crystal; symmetry; system; theory; remark; result; experiment
LaCuIn; P63/mmc; on the lattice of LaZnIn; PBEsol; -; electronic DOS in a window of about ±0.2 eV centered on the Fermi energy 1.082 states/eV per atom; -
tetragonal Sb2SeSr4; #139; -; SCAN; -; electron effective mass m* 0.15 m0; -
Sr3AsClBr2; P4/mmm; -1% biaxial strain in the (001) plane; LC-ωPBE; -; computed minimum direct energy gap 7.063 eV; -
monoclinic Ga5Ir2; #15; -3% strain along [010], no Poisson relaxation; r2SCAN; -; "nearest-neighbor distance averaged over all atoms 2.489 Å; shortest Ga–neighbor distance in the first coordination shell 2.455 Å; distance from gallium to the furthest atom in its first coordination sphere 3.038 Å"; -
CuAuInSn2; P3m1; -; PET-OMat-S (machine-learned potential); -; lowest zone-centre optic mode frequency (negative when imaginary) 43.92 cm-1; -
monoclinic ordered GaCl0.5Br2.5; #6; -; PET-OMat-S+D3(BJ) (machine-learned potential); -; bulk modulus B 7 GPa; -
Fe5PtPdNi; Amm2; -0.5% biaxial strain in the (001) plane; MACE-MPA-0 (machine-learned potential); -; mean atomic volume 12.9 Å^3/atom; -
C12H12Br2Cl2CuN2; P-1; -1.5% biaxial strain in the (001) plane; N12-SX; -; computed energy band gap 2.97 eV; -
rhombohedral Al5AsGa3P7; #160; (0001) plane strained biaxially by -1.5%; PBEsol; -; mean atomic volume 20.2 Å^3/atom; -
Zn3HgSe4; Fmm2; Amm2 order; PBEsol; -; ΔHf -0.54 eV/atom; -
tetragonal Al5As2PSb2; #119; using the Ga5PAs2Sb2 cell parameters; M11-L; -; direction-averaged hole mass mh (harmonic mean) 0.345 m0; -
B7As3Sb4; R3; -1.2% biaxial strain in the (0001) plane; HSEsol; -; computed minimum direct energy gap 2.376 eV; -
alpha2-AlTi3; -; (10-10) plane strained biaxially by +1.2%; r2SCAN; -; "lattice parameter c 4.686 Å; density 4.216 g/cc; nearest-neighbor distance averaged over all atoms 2.815 Å; shortest Al–neighbor distance in the first coordination shell 2.846 Å; distance from aluminum to the furthest atom in its first coordination sphere 2.908 Å; (10-10) out-of-plane strain -0.908 %"; "unstrained AlTi3 (Ni3Sn type, P63/mmc): c = 4.659 Å; unstrained AlTi3 (P63/mmc): density = 4.2 g/cm³"
cubic O7Ru2Y2; #227; -1.5% strain along [001], no Poisson relaxation; HSE06; doubtful: the cells may be in different spin or electronic states, so their differences needn't come from the stated change; largest local spin magnetic moment μ_spin 0.064 Bohr magnetons; unstrained O7Ru2Y2 (cubic pyrochlore, Fd-3m): ordered moment = 1.36 μB (for Ru, neutron powder diffraction)
triclinic C10H15N3O8; #1; under an applied pressure of 2 GPa; LDA; doubtful; direction-averaged hole mass mh (harmonic mean) 5.030 m0; -
cubic Mg2Ni; #225; -; EAM (force field); -; "isotropic shear modulus μ (Hill approximation) 5.20 GPa; Young's modulus (Voigt–Reuss–Hill average) 15.02 GPa; elastic tensor component C11 58.94 GPa; elastic tensor component C12 38.60 GPa; elastic tensor component C44 3.20 GPa; Poisson's ratio (Hill) 0.445"; -
tetragonal CoNi4; #87; +1.5% shear, axes [110] and [001]; HISS; -; computed energy band gap 0.00 eV; -
ScMnCl5; C2/c; spins parallel; LDA+U; doubtful: it relaxed to a cell whose proportions differ from the given one's by over 8%; mean atomic volume 24.8 Å^3/atom; -
tetragonal RhSn2; #140; (110) plane strained biaxially by -2%; optB86b-vdW; -; electronic DOS in a window of about ±0.2 eV centered on the Fermi energy 0.385 states/eV per atom; -
hexagonal AgC2Li; #187; -; WC; -; mean atomic volume 16.0 Å^3/atom; -
NiAgGa4; P4/mmm; -3% uniaxial strain along [001]; PBEsol; -; mean atomic volume 16.5 Å^3/atom; -
monoclinic Na2Pt4S5Se; #8; -; PET-OMat-S (machine-learned potential); -; mean atomic volume 21.6 Å^3/atom; -
LaSiBi2; P4/mmm; on the lattice of LaGeBi2; PET-OMat-S (machine-learned potential); -; bulk modulus B 50 GPa; -
monoclinic Au6Ge5; #12; using the Au6Sn5 cell parameters; PBEsol; -; "nearest-neighbor distance averaged over all atoms 2.696 Å; mean distance between the Ge site and its first-shell neighbors 2.954 Å"; -